Computed values

According to WC, Cd2 Pb2 S3 Se1 (P3m1) has a calculated lowest direct band-gap energy E_dir of 1.590 eV.
At the PBEsol level, Ag1 Cu1 Ga2 Se4 (I-4) (-2.25% [110] uniaxial strain, lateral dimensions fixed) shows a calculated lowest direct band-gap energy E_dir of 0.214 eV.
According to HSE06@PBE, ZnTe (P6422) has a calculated lowest direct band-gap energy E_dir of 1.275 eV. Measurements on ZnTe (F-43m) find a band gap of 2.2 eV (approximate).
At the PBE level, O9 Pb3 Ti1 Zr2 (Pm) (+2% biaxial strain in (001), no Poisson relaxation) shows a calculated lowest direct band-gap energy E_dir of 2.648 eV.
At the HSE06@PBE level, F1 H2 La1 (P6/mmm) (+1.6% [11-20] uniaxial strain, lateral dimensions fixed) shows a calculated lowest direct band-gap energy E_dir of 3.192 eV.
According to PBEsol, Fe1 O6 Ru1 Ti2 (R3) (-1.5% uniaxial strain parallel to [11-20]) has a calculated lowest direct band-gap energy E_dir of 0.596 eV.
At the HSE06@PBE level, gamma-indium sulfide (P-3m1) (biaxially strained by +1% in the (0001) plane) shows a calculated lowest direct band-gap energy E_dir of 1.816 eV. Experimentally, unstrained In2S3 (β, I41/amd) has a smallest direct gap of 2.03 eV (300 K, optical).
According to PBEsol+D3(BJ), Janus SnSSe (P3m1) has a calculated lowest direct band-gap energy E_dir of 1.124 eV.
According to r²SCAN, In3 N6 Sc2 Y1 (Cm) has a calculated lowest direct band-gap energy E_dir of 1.921 eV.
At the rev-vdW-DF2 level, KLiTa2O6 (R3) (+2.4% biaxial strain in the (0001) plane, other dimensions held) shows a calculated lowest direct band-gap energy E_dir of 2.776 eV.
According to PBEsol, Al4 Ga1 P5 (R3m) (+3% biaxial strain in (0001), no Poisson relaxation) has a calculated lowest direct band-gap energy E_dir of 1.535 eV.
At the PBEsol level, marcasite FeS2 (Pnnm) (-0.8% uniaxial strain along [001]) shows a calculated lowest direct band-gap energy E_dir of 1.086 eV.
At the RPBE level, cubic perovskite CsCaBr3 (Pm-3m) shows a calculated lowest direct band-gap energy E_dir of 5.000 eV.
According to HSE06@PBE, ZrC (zirconium carbide) (P63mc) has a calculated lowest direct band-gap energy E_dir of 1.317 eV.
According to HSE06@PBE, rock salt barium selenide (Fm-3m) has a calculated lowest direct band-gap energy E_dir of 3.038 eV. Experimentally, it has a smallest direct gap of 3.66 eV (NaCl structure, 2 K, at X).
At the GW (G₀W₀@PBE) level, rutile germanium dioxide (biaxially strained by +2.4% in the (001) plane) shows a calculated lowest direct band-gap energy E_dir of 2.858 eV. In experiments on unstrained GeO2 (rutile, P42/mnm), the band gap is 4.6 eV (single crystal, spectroscopic ellipsometry).
According to rev-vdW-DF2, tetragonal yttrium oxychloride (biaxially strained by +3% in the (001) plane) has a calculated lowest direct band-gap energy E_dir of 4.969 eV.
At the vdW-DF-cx level, Ge2SeTe (R-3m) shows a calculated lowest direct band-gap energy E_dir of 0.342 eV.
At the GW (G₀W₀@PBE) level, ZnSiN2 (zinc silicon nitride) (R3m) (biaxially strained by +1.5% in the (0001) plane) shows a calculated lowest direct band-gap energy E_dir of 1.585 eV.
According to PBE+D3(BJ)+SOC, GaAlN2 (R3m) has a calculated lowest direct band-gap energy E_dir of 2.598 eV.
According to HSE06@PBE, Ge2 O8 Si1 Sn1 (P2/m) (strained +3.38% in shear between [001] and [010]) has a calculated lowest direct band-gap energy E_dir of 3.199 eV.
According to HSE06, Hg1 P2 (P21/c) (in the ZnP2 lattice) has a calculated lowest direct band-gap energy E_dir of 1.382 eV.
According to LDA, SnO2 (tin dioxide) (P3121) (remark: doubtful) has a calculated lowest direct band-gap energy E_dir of 1.413 eV. Experiment gives SnO2 (rutile, P42/mnm) a band gap of 3.7 eV.
At the r²SCAN level, ZrTiO4 (zirconium titanate) (P-4m2) shows a calculated lowest direct band-gap energy E_dir of 2.867 eV. In the lab, ZrTiO4 (alloy, Pbcn) shows a band gap of 3.65 eV (diffuse reflectance at room temperature).
At the PBE level, Mg1 O2 Zn1 (R3m) shows a calculated lowest direct band-gap energy E_dir of 1.433 eV. In the lab, Mg1 O2 Zn1 (alloy, P63mc) shows a band gap of 4.5 eV (film).
According to HSE06@PBE, Ge1 O4 Zr1 (P21/m) (-2% uniaxial strain parallel to [010]) has a calculated lowest direct band-gap energy E_dir of 5.685 eV.
According to HSE06@PBE, C2 K2 Pd1 (P-3m1) (in the Rb2PdC2 lattice) has a calculated lowest direct band-gap energy E_dir of 2.208 eV. When unstrained C2 K2 Pd1 (P-3m1) is measured, the smallest direct gap is 2.55 eV (powder, diffuse reflectance).
At the HSE06@PBE level, Al2 Ga1 In1 N4 (Pm) shows a calculated lowest direct band-gap energy E_dir of 2.876 eV.
At the GW (G₀W₀@PBE) level, Pb2ZrTiO6 (PZT 50/50) (P4mm) shows a calculated lowest direct band-gap energy E_dir of 3.606 eV.
At the PBEsol+D3 level, LiCH3O3 (Pna21) (-0.5% biaxial strain in the (001) plane) shows a calculated lowest direct band-gap energy E_dir of 5.186 eV.
At the r2SCAN0 level, 3R-molybdenum diselenide (biaxially strained by -0.75% in the (0001) plane) shows a calculated lowest direct band-gap energy E_dir of 2.825 eV. In the lab, unstrained MoSe2 (P63/mmc) shows a smallest direct gap of 1.47 eV (single crystal, optical absorption).
According to HSE06@PBE, Ge1 Si2 (Cm) (biaxially strained by +1.5% in the (001) plane) has a calculated lowest direct band-gap energy E_dir of 1.108 eV.